DFT results

formula & space group & system & lab value & theory & remark & result \\
\hline
cesium potassium thallium selenide CsKTl2Se4 & I422, No. 97 & I422-ordered, unlike-pair fraction 33% & - & PBEsol+D3 & doubtful: it includes the strain energy of another functional's geometry & E − E(I422 order, 100% unlike pairs) -6.180 meV per atom \\
La2YO2 & I4/mmm & - & - & GGA-PBEsol & - & DOS near EF (about ±0.2 eV) 1.488 states/eV per atom \\
Pt-Ag-Au compound PtAg2Au2 & Cm, No. 8 & in the unit cell of PtCd2Ag2 & - & HSE & - & DOS near EF (about ±0.2 eV) 0.252 states/eV per atom \\
Ni2Pt4RuMnFe4 & P4mm, No. 99 & - & - & PET-OMat-S (machine-learned potential) & - & formation energy from the elements -0.11 eV/atom \\
Heusler GaRu2V & - & - & - & WC & - & DOS near EF (about ±0.4 eV) 0.335 states/eV per atom \\
silver gold sulfide AgAuS & Ima2, No. 46 & - & - & vdW-DF-cx & - & formation energy from the elements 0.05 eV/atom \\
Sc2AsSb & Imma, No. 74 & - & - & r²SCAN & - & formation energy from the elements -1.33 eV/atom \\
Co-Pt-Ni-Cu compound CoPtNi2Cu4 & I4mm, No. 107 & - & - & GGA-PBEsol & - & elastic constant C13 178.6 GPa; elastic constant C33 239.9 GPa; elastic constant C44 108.3 GPa; maximum site-projected spin moment 1.699 μ_B; VRH Poisson's ratio 0.349; longitudinal wave velocity of the polycrystalline aggregate 5.105 km s⁻¹ \\
Mg3PbH2 & Cmcm & - & - & HSE & - & DOS near EF (about ±0.4 eV) 0.061 states/eV per atom; G_VRH 25.56 GPa; Young's modulus (Voigt–Reuss–Hill average) 65.24 GPa; VRH Poisson's ratio 0.276; longitudinal wave velocity of the polycrystalline aggregate 4.126 km s⁻¹; transverse sound velocity vt of the polycrystalline aggregate 2.295 km s⁻¹ \\
barium cadmium arsenide Ba2CdAs2 & Ibam, No. 72 & - & - & HSE & - & mass per unit volume 5.441 g/cm^3; mean distance to the closest neighbouring atom 2.999 Å; cell parameter a 7.210 Å; b 13.51 Å; lattice constant c 6.729 Å; ⟨d⟩ from the Cd site to its 4 NNs 2.763 Å \\
calcium vanadium oxide CaV2O4 & Cmcm, No. 63 & - & CaV2O4 (calcium ferrite type, Pnma): optical gap 0.07 eV (polycrystal, optical conductivity) & optPBE-vdW & not the ground state; doubtful & calculated E_gap 0.00 eV \\
La2CoPt3Ge4 & P-4m2 & spins ferromagnetic & - & optB86b-vdW & - & calculated E_gap 0.00 eV \\
Sr2FeNbO6 (strontium iron niobate) & C2/m, No. 12 & [010] axis strained uniaxially by -1.2% & - & PBEsol+DMFT & not the ground state & largest lasting magnetic moment of any d shell in the paramagnetic regime 4.670 μ_B; largest instantaneous d-shell magnetic moment 4.702 μ_B \\
U-Pd-Al compound UPd2Al3 & P6/mmm, No. 191 & - & band gap 0 eV (a metal, no gap) & LDA+SOC & not the ground state & calculated E_gap 0.00 eV \\
aluminum niobium carbide AlNbC2 & P4/mmm, No. 123 & - & - & r²SCAN & - & cell volume per atom 10.5 Å^3/atom \\
magnesium aluminium oxide spinel & - & uniaxial strain ∥ [111]: +1.5%, transverse dimensions constant & - & GGA-PBEsol & doubtful: the k-mesh, or the interpolation on it, may be too coarse & E_onset (α = 10 μm⁻¹) 5.672 eV \\
trirutile lithium hexafluorotitanate & - & - & volume 10.64 Å³/atom (diffraction) & GGA-PBEsol & - & cell volume per atom 10.6 Å^3/atom \\
Ti-Pd compound Ti3Pd5 & P4/mmm, No. 123 & [100] axis strained uniaxially by +2.4% & - & optB88-vdW & - & calculated E_gap 0.00 eV \\
ScIn2GaN4 & Cmmm & - & - & HLE16 & doubtful & hole effective mass (harmonic mean over directions) 0.733 m₀ \\
TaCo2Ni & I-4m2 & +4.5% shear strain between [100] and [001] & - & HSE & - & calculated E_gap 0.00 eV \\
Rh8Co & I4/mmm & at 4 GPa & - & PBEsol+DMFT & - & largest lasting magnetic moment of any d shell in the paramagnetic regime 0.671 μ_B; largest instantaneous d-shell magnetic moment 1.672 μ_B; m*/m_band 1.358 \\
zirconium vanadium tungsten nitride ZrV2WN2 & P4mm, No. 99 & - & - & r²SCAN & - & DOS near EF (about ±0.4 eV) 0.501 states/eV per atom \\
Nb2TaTi3GeSi2 & Cm, No. 8 & - & - & PET-OMAD-S (machine-learned potential) & - & transverse sound velocity vt of the polycrystalline aggregate 3.212 km s⁻¹; Debye characteristic temperature from elastic data 426.2 K \\
SrPb2SnTe3S & Pm & +1% uniaxial strain along [100] & - & PET-OMAD-S (machine-learned potential) & - & E_strain 0.305 meV per atom; tension-positive uniaxial stress 0.304 GPa \\